- tetragonal GaAl2PAs2 [I-4m2, No. 119]: GFN1-xTB (tight binding) bulk modulus B 65 GPa
- α-GeTe [R3m]: r2SCAN unit-cell parameter a 4.187 Å, c-axis lattice parameter 11.03 Å, mass density 5.955 g/cm³, mean nearest-neighbour distance 2.815 Å, d_min(Ge–first shell) 2.815 Å, distance from Ge to its farthest first-shell neighbor 3.293 Å [experimental value: a = 4.17, c = 10.66 Å (rhombohedral), density 6.19 g/cm³ (298 K)]
- tetragonal Ta4WRu3 [I4/mmm, No. 139]: PBEsol bulk modulus B 271 GPa
- HfNi3 [Pm-3m]: PET-OMat-S (machine-learned potential) (remark: without LO-TO splitting) top zone-centre optical mode 236 cm^-1
- rhombohedral InGaN2 [R3m, No. 160], (0001) plane strained biaxially by +2%, remaining dimensions unchanged: mBJ theoretical band-gap energy 1.1 eV [experimental value: In0.5Ga0.5N (alloy, wurtzite, P63mc): band gap 1.75 eV (film, 295 K, optical absorption)]
- tetragonal Ga3BP4 [P-4m2, No. 115], +1.5% (001) biaxial strain: MACE-MPA-0+D3(BJ) (machine-learned potential) lowest zone-centre optic mode frequency (negative when imaginary) 79.15 cm^-1
- AgPbSeF [P4/nmm], -0.5% biaxial strain in the (001) plane: r2SCAN unit-cell parameter a 4.107 Å, c-axis lattice parameter 9.589 Å, mass density 8.482 g/cm³, mean nearest-neighbour distance 2.663 Å, d_min(F–first shell) 2.542 Å, distance from F to its farthest first-shell neighbor 2.542 Å
- rhombohedral In3Al2P2Sb3 [R3m, No. 160]: GAM formation energy per atom 0.2 eV/atom
- orthorhombic MnNi5 [Cmmm, No. 65], lattice fixed to that of TaNi5: PBEsol lowest zone-centre optic mode frequency (negative when imaginary) 173.8 cm^-1
- tetragonal AgPdCuSn [I-4m2, No. 119]: vdW-DF2 in-plane ρ0 × λ (⊥ c) 10.59 10⁻¹⁶ Ω m², out-of-plane (c-axis) ρλ product 10.28 10⁻¹⁶ Ω m²
- orthorhombic KNaCa2Cl2Br4 [Amm2, No. 38]: LDA (remark: doubtful: it includes the strain energy of another functional's geometry) formation energy per atom -2.2 eV/atom
- tetragonal Y2SiSe [P4/mmm, No. 123]: r2SCAN in-plane ρ0 × λ (⊥ c) 40.08 10⁻¹⁶ Ω m², out-of-plane (c-axis) ρλ product 42.77 10⁻¹⁶ Ω m²
- Fr2ZnF5 [P4/mmm]: PET-MAD-S 1.6 (machine-learned potential) lowest zone-centre optic mode frequency (negative when imaginary) 38.10 cm^-1
- monoclinic MoSnS2Te2 [C2, No. 5]: HSE06 (remark: doubtful) electron band mass 0.48 m₀
- YSeF [P63mc]: PBEsol stiffness matrix element C13 45.84 GPa, stiffness matrix element C33 148.7 GPa, stiffness matrix element C44 18.09 GPa, ν (Hill average) 0.333, polycrystalline longitudinal elastic wave velocity vl 4.722 km/s, polycrystalline transverse sound velocity 2.364 km/s
- tetragonal BeZn4Se5 [I-4, No. 82]: MACE-MPA-0 (machine-learned potential) (remark: without LO-TO splitting) top zone-centre optical mode 450 cm^-1